DFT results

hexagonal RhCu3Ga3 (space group P63/m) by DFT-PBEsol → bulk elastic modulus 152 GPa
rhombohedral Zn2HfGeO6 (space group R3) by rMS-RPBEl → calculated VBM–CBM gap 2.9 eV
scheelite-type lanthanum arsenate by DFT-HSE06 → cell length a 5.182 angstrom, lattice parameter c 11.87 angstrom [observed: a = 5.169 Å (X-ray diffraction)]
Ni3Fe5 (space group Cmmm) by DFT-PBEsol → formation energy per atom 0.0 eV/atom